Computed values

ScKF4 (space group P4/mmm) (on the lattice of ScAgF4) was studied in PBEsol, where its static dielectric constant ε0 equals 12. Within PBEsol, BaNiF6 (barium hexafluoronickelate(IV)) (space group R-3m) (+2% uniaxial deformation along [1-100], cell otherwise fixed) is found to have a static dielectric constant ε0 of 10. Ga2Al3As5 (space group Cm) (at 1 GPa) was studied in PBEsol, where its static dielectric constant ε0 equals 13. Within PBEsol, MgPdO3 (space group R-3) is found to have a static dielectric constant ε0 of 11. LiMgSeI (space group R3m) was studied in PBEsol, where its static dielectric constant ε0 equals 6. Within PBEsol, KTaO3 (potassium tantalate) (space group R-3) (remark: doubtful: two programs disagree under PBEsol) is found to have a static dielectric constant ε0 of 10. In the lab, KTaO3 (cubic perovskite, Pm-3m) shows a static permittivity of 243 (at 1 MHz). PbBiO2F (space group P21/m) was studied in r2SCAN, where its static dielectric constant ε0 equals 27. Within r2SCAN, wurtzite-stannite MgCu2SiSe4 (uniaxial strain ε = +2.4% along [010]) (remark: doubtful) is found to have a static dielectric constant ε0 of 9. Na2ZnSnSe2S2 (space group C2) was studied in PBEsol (remark: doubtful), where its static dielectric constant ε0 equals 8. K2SrSnS4 (space group I-42m) (biaxially strained by -3% in the (001) plane) was studied in PBEsol, where its static dielectric constant ε0 equals 10. InS (indium monosulfide) (space group Pnnm) (biaxially strained by -1.5% in the (010) plane) was studied in r2SCAN, where its static dielectric constant ε0 equals 14. Within PBEsol, LaPbSbO6 (space group P312) (biaxially strained by +1% in the (11-20) plane) is found to have a static dielectric constant ε0 of 16. Within r2SCAN, MgB2GeN4 (space group I-42m) (at 16 GPa) is found to have a static dielectric constant ε0 of 10. Na2CdO2 (space group I4/mmm) was studied in PBEsol, where its static dielectric constant ε0 equals 7. chalcopyrite-type NaPN2 was studied in GAM, where its static dielectric constant ε0 equals 10. Sc4In3N7 (space group R3m) was studied in PBEsol, where its static dielectric constant ε0 equals 44. Within PBEsol, MgZnS2 (space group I-42d) is found to have a static dielectric constant ε0 of 8. Within PBEsol, SrGeCl6 (space group Fm-3m) is found to have a static dielectric constant ε0 of 9. Within PBEsol, K2ZrF6 (potassium hexafluorozirconate) (space group P-31m) is found to have a static dielectric constant ε0 of 6. Within r2SCAN, Sr2AsCl (space group R-3m) (+3% biaxial strain in the (0001) plane) is found to have a static dielectric constant ε0 of 15. Li2SrSe2 (space group P-3m1) was studied in PBEsol, where its static dielectric constant ε0 equals 9. Within PBEsol, beta-BaHfP2O8 (biaxially strained by -1.5% in the (0001) plane) is found to have a static dielectric constant ε0 of 13. Sr2P2O7 (strontium pyrophosphate) (space group C2/m) (+1.12% [001]/[010] shear strain) was studied in r2SCAN, where its static dielectric constant ε0 equals 8. Measurements on unstrained Sr2P2O7 (α, Pnma) find a static permittivity of 7.1 (ceramic, at microwave frequency). Within r2SCAN, β-aluminum titanate (space group Cmcm) (uniaxial strain ε = -2% along [001]) is found to have a static dielectric constant ε0 of 13. Within PBEsol, FrLuS2 (space group P63/mmc) (in the FrLuSe2 lattice) is found to have a static dielectric constant ε0 of 18. CsNa2SbS4 (space group I-42m) was studied in PBEsol, where its static dielectric constant ε0 equals 7. Within r2SCAN+D3(BJ)-ATM, KNa2ZnH5 (space group Immm) (-1.5% biaxial strain in the (001) plane) is found to have a static dielectric constant ε0 of 12. Cs2MgH4 (space group I4/mmm) (-2.4% biaxial strain in the (100) plane) was studied in PBEsol, where its static dielectric constant ε0 equals 9. Within r2SCAN, CaLaLiS3 (space group C2/m) is found to have a static dielectric constant ε0 of 16. Within PBEsol, HfZrSi2O8 (space group I-4m2) is found to have a static dielectric constant ε0 of 12. Within PBEsol, BiInO3 (space group R3c) is found to have a static dielectric constant ε0 of 34. When BiInO3 (Pnma) is measured, the static permittivity is 45 (film, impedance analyser). Within PBEsol, KNCO (space group R3m) is found to have a static dielectric constant ε0 of 4.